DFT results

MoSe4W (P-6m2, #187) | GW (G0W0 from PBE) (remark: doubtful) | theoretical band gap: 1.63 eV; vs expt.: Mo0.5W0.5Se2 (monolayer, P63/mmc): optical gap 1.57 eV (monolayer, 300 K, photoluminescence)
In3GaTe2Se2 (F222) | DFT-r2SCAN | volume: 30.0 Å³/atom
stishovite (O2Si), +2.25% shear, axes [001] and [110] | DFT-PBE (remark: doubtful: the differences between the cells may be largely numerical noise or rounding) | hole mass (harmonic mean over directions): 1.281 m_e
Sr2HfTiO6 (P4/mmm), +1% biaxial strain in the (001) plane | DFT-PBEsol | volume: 13.0 Å³/atom
O3S3W2 (Cmm2, #35) | r2SCAN+rVV10 (remark: doubtful) | density of states within about 0.2 eV of the Fermi level: 0.033 states/eV per atom
N2NbTa (P3m1, #156) | r2SCAN+SOC (remark: doubtful: it includes the strain energy of another functional's geometry) | formation energy: -0.90 eV/atom
CuGdInO4 (I4mm, #107), under an applied pressure of 6 GPa | DFT-PBEsol | volume: 11.6 Å³/atom
Al4As3P (Pmm2, #25), -2.4% (001) biaxial strain | SevenNet-l3i5 (machine-learned potential) | volume: 22.2 Å³/atom
N2NbTi (P4/mmm, #123), ε_[001] = +0.5%, uniaxial | DFT (LDA) | density of states within about 0.2 eV of the Fermi level: 0.425 states/eV per atom | mean Fermi velocity: 8.477 10⁵ m/s | energy relative to the unstrained cell: 0.470 meV/atom | uniaxial stress, positive in tension: 3.544 GPa
MoO9W2 (P-3m1, #164) | DFT-PBE (remark: doubtful) | hole mass (harmonic mean over directions): 1.728 m_e
Ag4I5Na (C2/m, #12) | PET-MAD-S 1.6 (machine-learned potential) | shear modulus (Hill average): 10.90 GPa | Young's modulus (Hill average): 29.21 GPa
Ge3Si7Sn4 (R3m, #160), under an applied pressure of 1.5 GPa | DFT-PBE (remark: doubtful) | density of states within about 0.4 eV of the Fermi level: 0.123 states/eV per atom
I6K5Rb (C2/m, #12) | MACE-MPA-0+D3(BJ) (machine-learned potential) (remark: without LO-TO splitting) | highest zone-center phonon frequency: 128 cm-1
cubic K3Sb (Fm-3m, #225) | DFT-PBE | lowest optical phonon at the zone centre (negative if imaginary): 56.87 cm⁻¹
cubic SrTiO3 (Pm-3m), on the lattice of CaTiO3 | WC | theoretical band gap: 1.92 eV; vs expt.: unstrained SrTiO3 (cubic perovskite, Pm-3m): band gap 3.2 eV
CoScTe (P42/mmc, #131) | DFT-PBEsol | density: 6.799 g/cm³ | mean distance to the nearest neighbour: 2.645 Å
Li3Ni3AgO8 (R-3m), at 5 GPa | PET-OMat-S (machine-learned potential) | volume: 9.3 Å³/atom
hcp Sc, +0.75% (10-10) biaxial strain | DFT-r2SCAN | volume: 25.2 Å³/atom; vs expt.: unstrained Sc (P63/mmc): volume 24.97 Å³/atom (diffraction)
LaTiO2S (P4/mmm) | PW91+U | volume: 15.7 Å³/atom
Pt (Fm-3m, #225) | revPBE | density of states within about 0.2 eV of the Fermi level: 1.907 states/eV per atom | mean Fermi velocity: 4.047 10⁵ m/s | shear modulus (Hill average): 49.10 GPa | Young's modulus (Hill average): 137.8 GPa | elastic constant C11: 291.9 GPa | elastic constant C12: 210.2 GPa; vs expt.: shear modulus 61 GPa (fcc), Young's modulus 173 GPa (293 K, 99.9% Pt), C11 347 GPa (cubic, single crystal, 298 K), C12 251 GPa (fcc)
MoS4W, isolated sheet | optB88-vdW (remark: without LO-TO splitting) | highest zone-center phonon frequency: 443 cm-1
NbSSe (P-3m1, #164) | PBE+D3(BJ) (remark: doubtful) | density of states within about 0.4 eV of the Fermi level: 0.693 states/eV per atom
InPS2Te2 (C2, #5) | PBE+D3(BJ) (remark: doubtful: the gap is so narrow that the bands may be inverted) | hole mass (harmonic mean over directions): 0.625 m_e
Sc4Te2Se (R-3m), -2% biaxial strain in the (0001) plane | DFT-PBEsol | strain normal to the (0001) plane: 1.863 %
AlInSeTe2, isolated sheet, fixed SbInSeTe2 cell | DFT-PBEsol (remark: doubtful) | density of states within about 0.2 eV of the Fermi level: 0.280 states/eV per atom
BGaP2 (R3m, #160) | PBEsol+D3 (remark: without LO-TO splitting) | highest zone-center phonon frequency: 729 cm-1
HfO4Zr (P4/mmm, #123), under an applied pressure of 5 GPa | DFT-PBEsol | theoretical smallest direct gap: 3.383 eV
InGaO2 (P63/mmc) | PBE+D3(BJ) | volume: 13.0 Å³/atom
Ag3P7Si (P21/m, #11) | DFT-r2SCAN | formation energy: -0.06 eV/atom
ReS4W (P-6m2, #187) | DFT-PBEsol | net magnetic moment: 0.00 μB/atom
Pt2SSe3 (P-1, #2) | r2SCAN+rVV10 | density of states within about 0.4 eV of the Fermi level: 0.184 states/eV per atom
AuIn3Ni2 (Cccm, #66) | DFT-r2SCAN | density of states within about 0.4 eV of the Fermi level: 0.421 states/eV per atom